GGA-PBE run on ScAlN2 (space group I41/amd) finished: atomic volume = 10 Å³ per atom
MACE-MPA-0 (machine-learned potential) run on InCuO (space group P4₃22), P = 6 GPa finished: atomic volume = 16 Å³ per atom
PET-MAD-S 1.6 (machine-learned potential) run on Ti₆GaPb (space group P-6m2), P = 2 GPa finished: atomic volume = 17 Å³ per atom
LDA run on ordered TaW₀.₅Mo₀.₅Se₄ (space group Pmm2), +1.2% biaxial strain parallel to (010) finished: atomic volume = 21 Å³ per atom
revPBE+D3(BJ) run on CaTl₂Si₂ (space group P4mm) finished: atomic volume = 29 Å³ per atom
GGA-PBE run on SrPbTi2O6 (space group Fm-3m), +0.75% uniaxial strain along [111] finished: atomic volume = 12 Å³ per atom
PET-OMAD-S (machine-learned potential) run on HfZrSnO6 (space group P3m1), at 5 GPa finished: atomic volume = 11 Å³ per atom
MACE-MPA-0 (machine-learned potential) run on LiAgTa₂O₆ (space group R3), -1% biaxial strain parallel to (0001) finished: atomic volume = 12 Å³ per atom
GGA-PBE run on epsilon-Fe2N-type ditungsten carbide, +1.5% biaxial strain parallel to (0001) finished: atomic volume = 13 Å³ per atom
PBE+D3(BJ) run on Bi2O2Se (space group I4/mmm) finished: atomic volume = 18 Å³ per atom; vs measured: volume 18.49 Å³/atom (diffraction)
PET-MAD-S 1.6 (machine-learned potential) run on Zr₅C₂N₃ (space group R-3m), -0.75% biaxial strain parallel to (0001) finished: atomic volume = 12 Å³ per atom
LDA run on NbTi₃Si₂Ge₂ (space group Pmmm), uniaxially strained by -1% along [001] finished: atomic volume = 15 Å³ per atom
r²SCAN run on rock-salt TiC (space group Fm-3m), at 2 GPa finished: atomic volume = 10 Å³ per atom; vs measured: TiC (Fm-3m) at ambient pressure: volume 10.13 Å³/atom (diffraction)
MACE-MPA-0 (machine-learned potential) run on ordered Sn₀.₅Ge₀.₅Se (space group R-3m) finished: atomic volume = 25 Å³ per atom
GFN1-xTB (tight binding) run on Ti₃NbN₄ (space group R-3m) finished: atomic volume = 8 Å³ per atom
LDA run on Bi2Ru2O7 (space group Fd-3m), -0.5% biaxial strain in the (110) plane finished: atomic volume = 12 Å³ per atom
GGA-PBE run on NiSi (space group Pmmn) finished: atomic volume = 12 Å³ per atom; vs measured: NiSi (Pnma): volume 12.09 Å³/atom (diffraction)
GGA-PBEsol run on SrZr₃O₆ (space group P4/mmm) finished: atomic volume = 14 Å³ per atom
SevenNet-l3i5 (machine-learned potential) run on Mn₂OS (space group P2₁/m), -0.8% biaxial strain parallel to (100) (remark: doubtful: it relaxed to a cell whose proportions differ from the given one's by over 8%) finished: atomic volume = 16 Å³ per atom
WC run on SnWO₅ (space group Pmn2₁) finished: atomic volume = 14 Å³ per atom
PET-OMat-S (machine-learned potential) run on CoCu₂Ti (space group P4mm) finished: atomic volume = 13 Å³ per atom
GGA-PBEsol run on α-hafnium finished: atomic volume = 22 Å³ per atom; vs measured: volume 22.35 Å³/atom (diffraction)
MACE-MPA-0 (machine-learned potential) run on HfMoCN (space group P-6), P = 4 GPa finished: atomic volume = 12 Å³ per atom
GGA-PBE run on TaMoN₂ (space group P-6), uniaxially strained by +2% along [11-20] finished: atomic volume = 11 Å³ per atom
r²SCAN run on FeLa2BiO6 (space group R-3), +1.6% uniaxial strain along [1-100] finished: atomic volume = 15 Å³ per atom
r2SCAN+rVV10 run on brucite-type H₂CoO₂, +0.8% biaxial strain parallel to (0001) finished: atomic volume = 8 Å³ per atom
GGA-PBE run on BaTe₃ (barium tritelluride) (space group P-42₁m), uniaxially strained by +2.4% along [100] finished: atomic volume = 36 Å³ per atom
LDA run on In8Sb5As3 (space group Pm) finished: atomic volume = 31 Å³ per atom
RPBE run on SrAl2TiO6 (space group I-42m) finished: atomic volume = 11 Å³ per atom
PBE+U run on Na3Li2CoF8 (space group R-3m) finished: atomic volume = 13 Å³ per atom
r²SCAN run on In2GaP2Bi (space group P3m1), -1% biaxial strain in the (0001) plane finished: atomic volume = 27 Å³ per atom
GGA-PBE run on Sc₂PBr (space group P4/mmm), P = 12 GPa finished: atomic volume = 17 Å³ per atom